We ran PBEsol on Mn5Pt in Cmmm (remark: doubtful) and found that its lowest optical-branch frequency at the BZ center (negative for an imaginary mode) is 137.2 cm-1.

When BaCaF2 in C2/m, No. 12 is calculated with r2SCAN, the calculated VBM–CBM gap is 0.00 eV.

When SiSeH2 in Cm, No. 8 is calculated with r²SCAN+rVV10 (remark: without LO-TO splitting), the top zone-centre optical mode is 4369 cm-1.

When Rb2CaCl2I2 in I4/mmm, No. 139 is calculated with B3LYP, the calculated minimum direct band gap is 5.525 eV.

When Ga2AlBP4 in I-42m, No. 121 is calculated with PBEsol+D3(BJ), the calculated VBM–CBM gap is 1.07 eV.

When Pb2Se3S in Fmm2, No. 42 is calculated with LDA (remark: doubtful: it includes the strain energy of another functional's geometry), the E_f is -0.32 eV per atom.

When RbAuSeSO8 in P1 is calculated with r²SCAN+D4, the calculated VBM–CBM gap is 2.26 eV.

We ran r2SCAN on CdHg2S3 in Imm2, No. 44 and found that its electron band mass is 0.04 m_0.

We ran r2SCAN on Hf3TiC2Si2 in P3m1 and found that its crystallographic density D_x is 9.286 g/cm³, its average nearest-neighbor distance ⟨d_NN⟩ is 2.360 Å, its unit-cell edge length a is 3.220 Å, its length of lattice vector c is 13.21 Å and its average Ti-site bond length (3 nearest neighbors) is 2.175 Å.

We ran GFN1-xTB (tight binding) on TiPt2SSe5 in P3m1, No. 156 (remark: doubtful: it relaxed to a cell whose proportions differ from the given one's by over 8%) and found that its electronic density of states near the Fermi level (within about 0.2 eV) is 1.191 states/eV per atom.

We ran DD-r²SCANH on MgS2 in R-3m, No. 166 and found that its calculated VBM–CBM gap is 2.60 eV.

We ran MS2 on Ca2AuSb in Fm-3m and found that its calculated minimum direct band gap is 0.192 eV.

We ran HSE03 on Rb2CrF5 in P4/mmm, No. 123 and found that its magnetic moment per atom is 0.00 μ_B/atom.

We ran LDA on 1T-HfS2 (pressure: 1 GPa) and found that its lowest optical-branch frequency at the BZ center (negative for an imaginary mode) is 157.9 cm-1.

We ran MACE-MPA-0 (machine-learned potential) on ZnGaAlS2O2 in C2 and found that its lowest optical-branch frequency at the BZ center (negative for an imaginary mode) is 89.43 cm-1.

We ran rVV10 on SrGe2I6 in C2/m, No. 12 and found that its volume per atom is 39.6 Å³/atom.

When WNb2Al9 in Fmmm, No. 69 is calculated with OFR2, the E_f is -0.34 eV per atom.

We ran MACE-MPA-0 (machine-learned potential) on Sn2GeSe3 in P3m1, No. 156 (+1.6% biaxial strain parallel to (11-20)) (remark: doubtful) and found that its ΔE vs. the undeformed cell is 2.352 meV per atom and its average in-plane normal stress (+ tensile, − compressive) is 0.691 GPa.

We ran PBEsol on FeAu2Sb in I4/mmm, No. 139 (remark: not the ground state) and found that its elastic stiffness c33 is 153.9 GPa, its elastic stiffness c44 is 7.87 GPa and its largest local spin magnetic moment μ_spin is 2.797 μB.

When Ca4Fe in Pm-3m, No. 221 (cell parameters taken from Ca4Pt) is calculated with PBEsol, the lowest optical-branch frequency at the BZ center (negative for an imaginary mode) is 53.12 cm-1.

When TiSi2-type RuAl2 (pressure: 2 GPa) is calculated with revTPSS, the volume per atom is 13.6 Å³/atom.

When InGa4N5 in Imm2, No. 44 is calculated with r2SCAN, the incompressibility is 181 GPa.

We ran r²SCAN-L on ε-Fe (+0.75% biaxial strain parallel to (11-20)) and found that its volume per atom is 10.1 Å³/atom. Measurements on unstrained Fe (Im-3m) find a volume of 11.84 Å³/atom (diffraction).

When CaMgTl2Br6 in R-3, No. 148 is calculated with PBEsol, the mean electronic dielectric constant ε_∞ is 4.044, the n_∞ (orientational average) is 2.011 and the birefringence Δn (n_e − n_o) is -0.060.